[PBEsol] In3Mn2Ni (P4/mmm), +3% biaxial strain in the (110) plane: net magnetic moment μ = 1.04 μ_B/atom
[LDA] C2CuN2Se2 (P21/c), on the lattice of C2HgN2Se2: net magnetic moment μ = 0.11 μ_B/atom
[PBEsol] Cu4NpO5 (I4/m): net magnetic moment μ = 0.10 μ_B/atom
[r2SCAN+D3(BJ)] C10H12P2O4 (P-1): directionally averaged hole effective mass (harmonic mean) = 2.114 m₀
[HSE06] ordered Ge0.375Sn0.625 (Fmm2): density of states within about 0.2 eV of the Fermi energy = 0.025 states/eV per atom
[MACE-MPA-0 (machine-learned potential)] Al2Ge2O7 (C2/c): volume = 11.9 Å^3/atom [measured: volume = 11.39 Å³/atom (diffraction)]
[PET-OMat-S (machine-learned potential)] Ba6N6OTc2 (R-3): elastic constant C44 = 17.40 GPa, polycrystalline Poisson's ratio ν (Hill average) = 0.265, aggregate compressional wave velocity VP = 3.678 km s⁻¹, polycrystalline shear wave velocity = 2.079 km s⁻¹, Debye temperature from elastic wave velocities = 243.4 K
[LDA] GeRh2SiSr (I4mm) (remark: doubtful: it includes the strain energy of another functional's geometry): formation energy = -0.90 eV atom⁻¹
[vdW-DF] C2H6Cd (P21/c): me* = 0.95 m₀
[HSE06] B2 MnPd (Pm-3m), -1.2% biaxial strain in the (001) plane (remark: not the ground state): net magnetic moment μ = 2.41 μ_B/atom
[PBEsol] CIn2Zr2 (R-3m): volume = 19.6 Å^3/atom
[PBEsol] AlAuS2 (I-42d): formation energy = -0.61 eV atom⁻¹